Within HSEsol, FeCr2O4 (space group Fd-3m) is found to have a Fe spin moment of 3.30 μB and a Cr spin moment of 2.44 μB.
FeSb2O4 (space group P4_2/mbc, No. 135) was studied in rVV10, where its Fe spin moment equals 3.38 μB. Measurements on it find an ordered moment of 3.8 μB (for Fe, roughly, at 4.2 K, by neutron diffraction, on a powder).
KFeO2 (space group Pbca, No. 61) was studied in B3LYP, where its Fe spin moment equals 3.66 μB. In the lab, KFeO2 (Pbca) shows an ordered moment of 3.91 μB (for Fe, neutron powder diffraction).
LaFe4Sb12 (space group Im-3, No. 204) was studied in r2SCAN0, where its Fe spin moment equals 2.48 μB.
Within r2SCAN0, Fe4O5 (space group Cmcm, No. 63) is found to have a Fe spin moment of 3.98 μB and an O spin moment of 0.19 μB.
szomolnokite (FeSO4·H2O) (space group C2/c, No. 15) was studied in LDA, where its Fe spin moment equals 3.27 μB.
coulsonite (FeV2O4) was studied in optB86b-vdW, where its Fe spin moment equals 3.08 μB and its V spin moment equals 1.47 μB. Experiment gives it an ordered moment of 0.85 μB (spinel, for V).
lawrencite (FeCl2) (space group R-3m) was studied in vdW-DF3-opt2, where its Fe spin moment equals 3.45 μB. When FeCl2 (R-3m) is measured, the ordered moment is 4.5 μB (for Fe).
Within r2SCAN+rVV10, inverse Heusler Fe2CoSi is found to have a Fe spin moment of 2.81 μB and a Co spin moment of 1.19 μB.
ε-FeSi (space group P2_13, No. 198) was studied in PBE+D3, where its Fe spin moment equals 0.00 μB.
RbFeMo2O8 (space group P-3m1, No. 164) was studied in AM05, where its Fe spin moment equals 3.74 μB. Experiment gives RbFeMo2O8 (P-3) an ordered moment of 3.9 μB (for Fe).
Within OFR2, Fe3Si (space group Fm-3m) is found to have a Fe spin moment of 2.53 μB. When it is measured, the ordered moment is 1.35 μB (DO3 ordered, for Fe, polarized neutron diffraction).